## monoclinic NiIr<sub>3</sub>La<sub>2</sub>As<sub>2</sub>P<sub>2</sub> (space group P2, no. 3), (2,2) superlattice
r²SCAN results
average distance between P and its 4 nearest neighbours: 2.368 Å
average distance between As and its 4 nearest neighbours: 2.517 Å

## trigonal Fe<sub>3</sub>Cr<sub>3</sub>N<sub>2</sub> (space group P321, no. 150), (1,1) superlattice
r²SCAN results
remark: doubtful
atomic volume: 11.0 A^3/atom

## cubic BiRhS (space group P2<sub>1</sub>3, no. 198)
r²SCAN results
hole effective mass (harmonic mean over directions): 0.385 mₑ

## rhombohedral CaLiCl<sub>3</sub> (space group R3c, no. 161)
MACE-MPA-0 (machine-learned potential) results
formation enthalpy: -2.27 eV/atom

## SnAt<sub>2</sub>, freestanding sheet, bilayer, 180° twist, At on top of Sn
LDA+SOC results
ionisation energy: 5.00 eV

## Na2SrSe2 (space group P-3m1)
WC results
remark: doubtful: it includes the strain energy of another functional's geometry
formation enthalpy: -1.54 eV/atom

## monoclinic GaAlAu<sub>2</sub>Ba (space group P2<sub>1</sub>/m, no. 11), (2,2) superlattice
r²SCAN results
reflectance at 589 nm: 65.89 %
imaginary part of the refractive index at 589 nm: 4.059
real part of the complex refractive index at 193 nm: 1.148
imaginary part of the refractive index at 193 nm: 1.861

## monoclinic BiRh<sub>2</sub>SbS<sub>2</sub> (space group P2<sub>1</sub>, no. 4), (2,2) superlattice
rSCAN results
remark: doubtful: it includes the strain energy of another functional's geometry
formation enthalpy: -0.57 eV/atom

## CaCoRuSiGe (space group P4mm), 1 + 1 superlattice
SCAN results
near-Fermi-level density of states (DOS, window half-width ≈ 0.4 eV): 0.603 states/eV per atom

## C15 lanthanum dialuminide
SevenNet-0 (machine-learned potential) results
K<sub>0</sub>: 66 GPa
expt.: bulk modulus 69 GPa

## orthorhombic PdPtW (space group Imm2, no. 44)
MS-B86bl results
near-Fermi-level density of states (DOS, window half-width ≈ 0.4 eV): 0.527 states/eV per atom

## tetragonal WTaN (space group P4/nmm, no. 129)
MS2 results
remark: doubtful: it includes the strain energy of another functional's geometry
formation enthalpy: -0.75 eV/atom

## MoNi3Cu2Pd2 (space group Pm), 2 + 2 superlattice
PET-OMat-S (machine-learned potential) results
atomic volume: 12.8 A^3/atom

## trigonal K<sub>6</sub>OS<sub>2</sub> (space group P-3m1, no. 164)
MACE-MPA-0 (machine-learned potential) results
G<sub>H</sub>: 12.70 GPa
Young's modulus E in the Hill approximation: 31.85 GPa
C<sub>11</sub>: 37.43 GPa
C<sub>12</sub>: 10.50 GPa
C<sub>13</sub>: 15.58 GPa
C<sub>33</sub>: 36.42 GPa

## ZrTa3Al2 (space group Fmm2)
r²SCAN results
ρ<sub>calc</sub>: 10.64 g cm⁻³
average distance from each atom to its closest neighbor: 2.699 Å
unit cell dimension a: 5.182 Å
b: 9.181 Å
unit-cell parameter c: 9.026 Å
average distance between Al and its 10 nearest neighbours: 2.725 Å

## orthorhombic PbSe<sub>2</sub> (lead diselenide) (space group Pnnm, no. 58)
GGA-PBEsol results
energy at which optical absorption first reaches 10 per micrometre: 0.673 eV
reflectance at 589 nm: 37.40 %
real part of the complex refractive index at 589 nm: 3.463
imaginary part of the refractive index at 589 nm: 1.486
real part of the complex refractive index at 193 nm: 0.927
imaginary part of the refractive index at 193 nm: 1.967

## ScInTe2 (space group P-3m1), 1 + 1 superlattice
GGA-PBEsol results
near-Fermi-level density of states (DOS, window half-width ≈ 0.4 eV): 0.202 states/eV per atom

## scheelite-type strontium molybdate (space group I4<sub>1</sub>/a, no. 88)
HSE results
calculated electronic band gap: 5.22 eV

## orthorhombic IrGe (space group Pnma, no. 62)
PET-OMat-S (machine-learned potential) results
atomic volume: 16.0 A^3/atom
expt.: volume 15.37 Å³/atom (diffraction)

## monoclinic Al<sub>4</sub>Pt<sub>3</sub>Ni<sub>3</sub>Co<sub>2</sub> (space group Pm, no. 6), (1,1) superlattice
OFR2 results
remark: doubtful: it includes the strain energy of another functional's geometry
formation enthalpy: -0.45 eV/atom

## rhombohedral FeLa<sub>2</sub>Ba (space group R3m, no. 160)
r²SCAN results
atomic volume: 36.2 A^3/atom

## orthorhombic AuLaO<sub>3</sub> (space group Ama2, no. 40)
GGA-PBEsol results
median photon energy of the optical transitions: 5.998 eV

## tetragonal MgAl<sub>2</sub>S<sub>4</sub> (magnesium thioaluminate) (space group I-4, no. 82)
HSE06+BSE results
n<sub>BSE</sub>(589 nm): 2.319

## trigonal ScLiS<sub>2</sub> (space group P3m1, no. 156)
r²SCAN results
ρ<sub>calc</sub>: 2.640 g cm⁻³
average distance from each atom to its closest neighbor: 2.596 Å
unit cell dimension a: 3.680 Å
unit-cell parameter c: 12.45 Å
average distance between Li and its 6 nearest neighbours: 2.687 Å

## cubic PtCuCr<sub>6</sub> (space group Pm-3, no. 200), (1,1) superlattice
SevenNet-0 (machine-learned potential) results
G<sub>H</sub>: 33.52 GPa
Young's modulus E in the Hill approximation: 96.07 GPa
largest normal-mode wavenumber at the simulation cell's Brillouin-zone center: 258.5 cm^-1
isotropic Poisson ratio (VRH): 0.433
longitudinal sound velocity v<sub>l</sub> (polycrystalline): 5.398 km s⁻¹
aggregate shear-wave velocity V<sub>S</sub>: 1.857 km s⁻¹

## hexagonal PtAgB (space group P-6m2, no. 187), (2,2) superlattice
AM05 results
near-Fermi-level density of states (DOS, window half-width ≈ 0.4 eV): 0.300 states/eV per atom

## cubic ZnNi<sub>4</sub>Sc (space group F-43m, no. 216)
MS2 results
calculated electronic band gap: 0.00 eV

## rhombohedral Cd<sub>3</sub>Zn<sub>3</sub>Co<sub>2</sub>Mg<sub>4</sub> (space group R-3m, no. 166), (2,2) superlattice
r²SCAN results
total magnetic moment per atom: 0.24 μ_B/atom

## tetragonal Pd<sub>2</sub>Ni<sub>2</sub>GeSi (space group P4/mmm, no. 123), (2,2) superlattice
GGA-PBEsol results
near-Fermi-level density of states (DOS, window half-width ≈ 0.4 eV): 0.466 states/eV per atom

## monoclinic RuTa<sub>5</sub> (space group C2/m, no. 12)
GGA-PBEsol results
atomic volume: 16.8 A^3/atom

## orthorhombic LuYSrH<sub>8</sub> (space group Pmm2, no. 25), (2,2) superlattice
SOGGA results
atomic volume: 13.7 A^3/atom

## D03-ordered triiron aluminide
LDA (VWN) results
near-Fermi-level density of states (DOS, window half-width ≈ 0.4 eV): 1.169 states/eV per atom
spin polarization near the Fermi level: -5.87 %
maximum site-projected spin moment: 2.267 μB
expt.: ordered moment 1.46 μB (D03, for Fe, Fe1 site)